Simulation summary

With r2SCAN, we obtain for Cd2Mg8S9Se (P3m1) a volume per atom of 24 Å3/atom.
Calculations on Bi7Pb2Se (R3m) with r2SCAN+rVV10 yield a volume per atom of 34 Å3/atom.
Calculations on CoGaLiTa (F-43m) with r2SCAN+rVV10 yield a volume per atom of 13 Å3/atom.
Calculations on Al5Sb3SiTe4Zn3 (Pm) with r2SCAN+rVV10 yield a volume per atom of 28 Å3/atom.
With HSEsol, we obtain for BK3O13V4 (P3) a volume per atom of 15 Å3/atom.
Calculations on Cu2Li3NaSn2 (P-4m2) with r2SCAN yield a volume per atom of 16 Å3/atom.
With r2SCAN+rVV10, we obtain for BiNaSb (P-6m2) a volume per atom of 29 Å3/atom.
With r2SCAN, we obtain for Ba2GaKO4 (Pnma) a volume per atom of 18 Å3/atom.
Experiment gives FeB2 (P6/mmm) a volume of 8.12 Å³/atom (diffraction). With r2SCAN, we obtain for iron diboride (P6/mmm) a volume per atom of 8 Å3/atom.
Calculations on CuCdZnAlTe4 (Pc) with r2SCAN yield a volume per atom of 29 Å3/atom.
With r2SCAN, we obtain for Al2Si7As2 (R3m) a volume per atom of 21 Å3/atom.
With rev-vdW-DF2, we obtain for BaBeSi (P4/nmm) a volume per atom of 23 Å3/atom.
With r2SCAN, we obtain for CaN2Sn (Fd-3m) a volume per atom of 13 Å3/atom.
With r2SCANh, we obtain for K2AgAuS2 (C2/m) a volume per atom of 30 Å3/atom.
Calculations on lead ferrotantalate (I4mm) with HSE06 yield a volume per atom of 13 Å3/atom.
With r2SCAN, we obtain for AuBi2O7Pt (Imma) a volume per atom of 13 Å3/atom.
Calculations on Al3Ge5Mo4 (Pm) with r2SCAN yield a volume per atom of 16 Å3/atom.
With r2SCAN+rVV10, we obtain for CoF6IrSn6 (R-3) a volume per atom of 18 Å3/atom.
Calculations on ScMo2C2H (P-3m1) with r2SCAN yield a volume per atom of 10 Å3/atom.
Calculations on Al2Ca2CuO12Sb2Zn (P42/n) with r2SCAN yield a volume per atom of 10 Å3/atom.
With r2SCAN, we obtain for CdNi2O4 (R-3m) a volume per atom of 11 Å3/atom.
With PBEsol, we obtain for BNbSi (Cmcm) a volume per atom of 12 Å3/atom.
With HSE06, we obtain for RbAl3GeSb2 (C2/c) a volume per atom of 29 Å3/atom.
Calculations on Zr2MoC3 (P63/mmc) with r2SCAN yield a volume per atom of 12 Å3/atom.
With r2SCAN, we obtain for MgSiAs2 (P-4m2) a volume per atom of 23 Å3/atom.
With r2SCAN, we obtain for NaIr2B2 (I4/mmm) a volume per atom of 16 Å3/atom.
With r2SCAN, we obtain for B12Sc5Ta2 (P2/m) a volume per atom of 10 Å3/atom.
When ZnAs (Pbca) is measured, the volume is 19.46 Å³/atom (100 K, diffraction). With r2SCAN+rVV10, we obtain for zinc monoarsenide (Pbca) a volume per atom of 19 Å3/atom.
Calculations on As2In6Se9SiZn (P3m1) with r2SCAN+rVV10 yield a volume per atom of 30 Å3/atom.
Calculations on MoNbTaW (F-43m) with r2SCAN yield a volume per atom of 17 Å3/atom.
With r2SCAN+rVV10, we obtain for Cs2SiTe6Zn3 (C2/c) a volume per atom of 35 Å3/atom.
Calculations on LiMg4MnTi18N24 (Immm) with r2SCAN yield a volume per atom of 10 Å3/atom.